First-principles data

Formula, Space group, System, Theory, Remark, Computed VBM–CBM gap [eV], expt.
orthorhombic Cd5HgSTe5, "Pmm2, no. 25", -, HSE, -, 1.1, -
orthorhombic Cl2F3ISi, "Cmce, no. 64", 2 GPa, DSH, -, 5.1, -
orthorhombic Ge2Pt3SiTi3, "Imm2, no. 44", -1.6% (001) biaxial strain, HSE, -, 1.6, -
orthorhombic zirconium palladium platinum germanide (Zr2PdPtGe2), "Pmc2_1, no. 26", -, GGA-PBEsol, -, 0.0, -
tetragonal Sc-Fe-Ga-Sn compound Sc2FeGa4Sn2, "I4/mmm, no. 139", -0.75% (001) biaxial strain, r2SCAN+SOC, -, 0.0, -
trigonal cesium potassium fluoride (CsK2F3), "P-3m1, no. 164", -, HSE, -, 7.8, -
K4Ca4AsP3, Amm2, -, HSE, -, 2.3, -
orthorhombic Mn-Pt-Fe compound MnPtFe4, "Cmmm, no. 65", -, PBEsol+DMFT, -, 0.0, -
In2AlP2As, P3m1, +1.6% biaxial strain in the (0001) plane, HSE, -, 1.3, -
triclinic C10H12Sb2O4, "P-1, no. 2", -, HISS+SOC, -, 5.0, -
ZrTiTe4, P2/m, -1% uniaxial strain along [001], rSCAN, -, 0.0, -
monoclinic GaS3Sb3Te3, "Pm, no. 6", uniaxial strain ∥ [010]: -0.5%, r2SCAN+rVV10, -, 0.0, -
tetragonal calcium cobalt nickel germanide (CaCoNiGe2), "I-4m2, no. 119", -, PBEsol+SOC, -, 0.0, -
tetragonal Pt-Ag compound Pt2Ag3, "I4/mmm, no. 139", fixed Pt2Pd3 cell, GGA-PBEsol, -, 0.0, -
Mo2GaC, R-3m, -, HSE, -, 0.0, "Mo2GaC (MAX phase, P63/mmc): band gap 0 eV (a metal, no gap)"
tetragonal lanthanum copper sulfide (La2Cu2S5), "P4_2/m, no. 84", -, HSEsol, -, 0.0, -
orthorhombic ruthenium vanadium molybdenum nitride (RuVMo2N2), "Amm2, no. 38", -, HSE, -, 0.0, -
tetragonal V-Sn compound V2Sn, "I4/mmm, no. 139", +3% (001) biaxial strain, r²SCAN, -, 0.0, -
orthorhombic indium gold aluminum phosphide (InAu2Al2P5), "C222_1, no. 20", fixed InGa2Al2P5 cell, vdW-DF-C09, -, 0.0, -
orthorhombic BrI, "Cmcm, no. 63", -3% (001) biaxial strain, rev-vdW-DF2, doubtful: it relaxed to a cell whose proportions differ from the given one's by over 8%, 0.8, -
hexagonal molybdenum gallium carbide (Mo3GaC2), "P6_3/mmc, no. 194", -, r2SCAN+rVV10, -, 0.0, -
monoclinic O8P2Te, "C2/m, no. 12", -, AK13, -, 2.8, -
La2Hf2O7, C2/m, -, DD-PBE0, -, 6.5, "La2Hf2O7 (amorphous): optical gap 5.18 eV (film, indirect, as-grown, transmittance Tauc plot)"
Cd5Se4Te, R3m, +0.5% biaxial strain in the (11-20) plane, r²SCAN, -, 0.4, "CdSe0.8Te0.2 (alloy, P63mc): band gap 1.56 eV (film, optical absorption)"